| Formula | Space group | System | Functional | Remark | Cell volume per atom [Å³ per atom] | measured |
|---|---|---|---|---|---|---|
| TaNb₃BiAsP₂ | Pm | m/n superlattice, m = 2, n = 2 | GGA-PBEsol | - | 17.6 | - |
| PtNiCu | P3m1 | - | EAM (force field) | - | 12.2 | - |
| Pd₂CoNiSi₄ | P2₁/m | m/n superlattice, m = 2, n = 2 | optB88-vdW | - | 13.4 | - |
| Ta4NbVN6 | P-6 | 2 + 2 superlattice | SevenNet-0 (machine-learned potential) | - | 11.4 | - |
| NiMn | P-6m2 | - | GGA-PBEsol | doubtful | 10.3 | NiMn (P4/mmm): volume = 11.89 Å³/atom (diffraction) |
| ordered SnSe₀.₅S₁.₅ | C2 | - | PET-OMat-S+D3(BJ) (machine-learned potential) | doubtful: it relaxed to a cell whose proportions differ from the given one's by over 8% | 27.3 | - |
| Li₄Hf₂TaV | Pmm2 | m/n superlattice, m = 2, n = 2 | GGA-PBEsol | - | 17.7 | - |
| Cu₂Co₂N | P4/mmm | - | MACE-MPA-0 (machine-learned potential) | - | 10.8 | - |
| rock salt HfN | - | - | PET-OMat-S (machine-learned potential) | - | 11.6 | volume = 11.53 Å³/atom (diffraction) |
| 211 MAX phase Nb₂AlC | - | - | PET-OMat-S (machine-learned potential) | - | 14.8 | - |
| ordered Si₀.₅Ge₀.₅S₂ | Pbcm | m/n superlattice, m = 2, n = 2 | PBE+D3(BJ) | - | 24.6 | - |
| ordered MoSTe₀.₅Se₀.₅ | R3m | m/n superlattice, m = 1, n = 1 | PBE+D3(BJ) | - | 19.4 | - |